DFT results

## RuPdGa₂ (#225)
hybrid DFT (HSE06) results
atomic volume: 13.8 Å^3/atom

## Ba₃MoO₆ (#12), -0.75% biaxial strain in the (001) plane
DFT-PBEsol results
atomic volume: 16.4 Å^3/atom

## In4GaP2Sb3 (R3m), +0.8% biaxial strain in the (0001) plane
vdW-DF-cx results
atomic volume: 30.8 Å^3/atom

## Mo₂Al₃ (#12)
DFT (r2SCAN) results
atomic volume: 15.1 Å^3/atom

## zinc-blende magnesium selenide (#216), +3% biaxial strain in the (001) plane
r2SCAN+D3(BJ) results
atomic volume: 26.2 Å^3/atom

## NbCr₃ (#71)
hybrid DFT (HSE06) results
atomic volume: 12.9 Å^3/atom

## Ruddlesden–Popper Sr₄Ti₃O₁₀, +0.5% biaxial strain in the (001) plane
TM results
atomic volume: 12.8 Å^3/atom

## TiMo₂Ru₃ (#123)
DFT (r2SCAN) results
atomic volume: 14.5 Å^3/atom

## Au₂SnBr₆ (#148), at 4 GPa
rVV10 results
atomic volume: 25.8 Å^3/atom

## ordered In₀.₂Al₀.₈Sb (#119)
r2SCAN+D3(BJ)-ATM results
atomic volume: 30.2 Å^3/atom

## Zr₃Sn (#194)
DFT (LDA) results
atomic volume: 21.1 Å^3/atom
measured: Zr3Sn (Pm-3n): volume 22.31 Å³/atom (diffraction)

## In4AuAs5 (Imm2)
DFT-PBEsol results
atomic volume: 27.3 Å^3/atom

## CuGeP2 (I-42d), +1% biaxial strain in the (001) plane
DFT (r2SCAN) results
atomic volume: 18.7 Å^3/atom

## Hg₅Zn₂S₇ (#119)
rev-vdW-DF2 results
atomic volume: 24.7 Å^3/atom

## Sn₄Ge₇Si (#156), -2% biaxial strain in the (0001) plane
DFT-PBEsol results
atomic volume: 25.5 Å^3/atom

## RbH₂I (#59)
SevenNet-0+D3(BJ) (machine-learned potential) results
remark: doubtful: it relaxed to a cell whose proportions differ from the given one's by over 8%
atomic volume: 26.0 Å^3/atom